First-principles data

According to DFT (PBE), TlTe (I4/mcm) (+2% biaxial strain in the (100) plane) has a volume per atom of 35.0 Å³/atom. Experimentally, unstrained TlTe (I4/mcm) has a volume of 32.37 Å³/atom (diffraction). At the DFT (PBE) level, cubic Si2Ti (No. 225) shows a volume per atom of 17.6 Å³/atom. When Si2Ti (Fddd) is measured, the volume is 14.14 Å³/atom (diffraction). At the DFT (PBE) level, MgCu2SiO4 (P-3m1) (at 6 GPa) shows a volume per atom of 10.5 Å³/atom. At the PET-OMat-S (machine-learned potential) level, rhombohedral C5Si4Sn (No. 160) (-1% biaxial strain in the (10-10) plane) shows a volume per atom of 11.4 Å³/atom. According to PBE+D3(BJ), trigonal MoSe2Te2W (No. 156) (-1% biaxial strain in the (0001) plane) has a volume per atom of 21.4 Å³/atom. At the DFT-LDA level, GeSnO2 (Cmc21) shows a volume per atom of 15.2 Å³/atom. At the PET-MAD-S 1.6 (machine-learned potential) level, Na2SeO (P-6m2) (at 5 GPa) shows a volume per atom of 16.5 Å³/atom. According to DFT (PBEsol), cubic Ni3Pd (No. 225) (at 3 GPa) has a volume per atom of 11.5 Å³/atom. According to DFT (PBEsol), WP2 (C2/m) (+2% uniaxial strain along [001]) has a volume per atom of 14.6 Å³/atom. Measurements on unstrained WP2 (C2/m) find a volume of 14.60 Å³/atom (diffraction). According to DFT (PBEsol), tetragonal GeS2SiZr2 (No. 115) has a volume per atom of 16.9 Å³/atom. According to DFT (PBE), Pt2PdNiSi4 (Pm) (at 15 GPa) has a volume per atom of 13.5 Å³/atom. According to r2SCAN meta-GGA, tetragonal Si5Ta3 (No. 123) (at 5 GPa) has a volume per atom of 14.5 Å³/atom. According to DFT (PBEsol), tetragonal C3GePb4 (No. 115) has a volume per atom of 21.5 Å³/atom. At the Stillinger-Weber (force field) level, Zn3SSe2 (I-4m2) shows a volume per atom of 21.9 Å³/atom. At the WC level, ScPb2TaO6 (P4/mmm) (started as P4/mmm) shows a volume per atom of 13.3 Å³/atom. At the DFT (PBEsol) level, Pd shows a volume per atom of 14.5 Å³/atom. Measurements on Pd (Fm-3m) find a volume of 14.71 Å³/atom (diffraction).